LDA run on CaAl2Si2O7(OH)2·H2O in Cmcm finished: volume per atom = 9 Å^3/atom; vs lab value: volume = 8.90 Å³/atom (diffraction)
r2SCANh run on bertrandite Be4Si2O9H2 finished: E_form = -2.7 eV per atom
r2SCAN+D3 run on scheelite-type PbWO4 in I41/a (remark: D3 may have made this false; of the electrons alone, at long wavelengths) finished: refraction index = 2.15, optical birefringence = 0.0642; vs lab value: refractive index = 2.2 (stolzite, at 589 nm, natural mineral), size of the birefringence = 0.08 (stolzite, at 589 nm)
rVV10 run on O3-VLiO2 finished: unit-cell parameter a = 2.885 Å, lattice constant c = 14.830 Å; vs lab value: a = 2.83, c = 14.87 Å (298 K)
HSEsol run on cadmium germanium phosphide chalcopyrite finished: volume per atom = 22 Å^3/atom; vs lab value: volume = 22.15 Å³/atom (diffraction)
GGA-PBEsol run on altaite (lead telluride) finished: unit-cell parameter a = 6.444 Å; vs lab value: a = 6.46 Å (single crystal, 300 K)
revPBE run on kamiokite (Mo3Fe2O8) finished: spin moment of iron = 3.37 Bohr magnetons, spin moment of molybdenum = 0.07 Bohr magnetons; vs lab value: ordered moment = 4.61 μB (hexagonal polar, for Fe, 1.7 K, neutron powder diffraction)
revPBE+D3 run on zirconium silicate in I4_1/amd, No. 141 (remark: of the electrons alone, at long wavelengths) finished: refraction index = 2.04, optical birefringence = 0.0504; vs lab value: refractive index = 1.923 (zircon, at 589.3 nm, 293 K), size of the birefringence = 0.055 (zircon, at 589 nm)
rev-vdW-DF2 run on iron pyroborate in P-1, No. 2 finished: E_form = -1.8 eV per atom
LAK run on CdYCsSe3 in Cmcm, No. 63 finished: volume per atom = 33 Å^3/atom; vs lab value: volume = 30.91 Å³/atom (153 K, diffraction)
r2SCAN0 run on AlHfAu2 in Fm-3m, No. 225 finished: unit-cell parameter a = 6.554 Å; vs lab value: a = 6.55 Å (Cu2AlMn type, from two-phase alloy of this nominal composition, X-ray powder diffraction)
r²SCAN run on kotoite-type magnesium orthoborate (remark: of the electrons alone, at long wavelengths) finished: refraction index = 1.66, optical birefringence = 0.0187; vs lab value: refractive index = 1.6537 (at 589 nm, middle principal value, 298 K)
HLE17 run on orthoferrite SmFeO3, structure optimized with r2SCAN+U (remark: 4f levels left out) finished: calculated minimum direct band gap = 1.85 eV; vs lab value: optical gap = 2.06 eV
B3LYP run on zircon-type LuVO4 in I41/amd, on the r2SCAN structure finished: calculated energy gap = 4.8 eV; vs lab value: optical gap = 3.76 eV (at an unstated temperature, by optical absorption, on a single crystal)
optB86b-vdW run on 1T-vanadium diselenide finished: E_form = -0.7 eV per atom
r2SCAN0 run on NaCrSi2O6 in C2/c finished: calculated minimum direct band gap = 6.61 eV
RPBE run on gamma-lithium aluminate finished: E_form = -2.6 eV per atom; vs lab value: formation enthalpy = -1190 kJ/mol, or -3.08 eV/atom (298 K, Kubaschewski's thermochemical tables)
r2SCAN0 run on In2EuAs2 in P6_3/mmc, No. 194 finished: spin moment of europium = 6.95 Bohr magnetons
r2SCAN+D3 run on MgTa2O6 in P42/mnm finished: static k value = 30; vs lab value: static permittivity = 30.3 (ceramic, microwave frequency)
GGA-PBEsol run on CoF2 in P42/mnm finished: spin moment of cobalt = 2.49 Bohr magnetons; vs lab value: ordered moment = 2.57 μB (for Co, at a low temperature)
r2SCAN+rVV10 run on rock-salt NaBr in Fm-3m finished: TO(Γ) frequency = 149 cm⁻¹; vs lab value: zone-centre TO phonon = 133 cm⁻¹ (table mostly at 300 K)
B3LYP run on hcp Hf in P63/mmc finished: polycrystalline shear modulus G = 66.9 GPa, polycrystalline elastic modulus E = 167 GPa, isotropic Poisson's ratio = 0.245, c11 = 197 GPa, c12 = 64.3 GPa, c13 = 64.6 GPa; vs lab value: shear modulus = 56 GPa (hcp, polycrystal, 298 K), Young's modulus = 138 GPa (hexagonal, 298 K), Poisson's ratio = 0.26 (293 K), C11 = 181 GPa (experimental value quoted from Landolt-Börnstein), C12 = 77.2 GPa (α, hcp, single crystal, 298 K, adiabatic), C13 = 66.1 GPa (single crystal, 300 K)
vdW-DF3-opt2 run on C15 Fe2Y finished: total magnetic moment per atom = 1.0 μB/atom; vs lab value: saturation moment per atom = 0.97 μB
r2SCAN0 run on LiSAF (LiSAF) finished: volume per atom = 12 Å^3/atom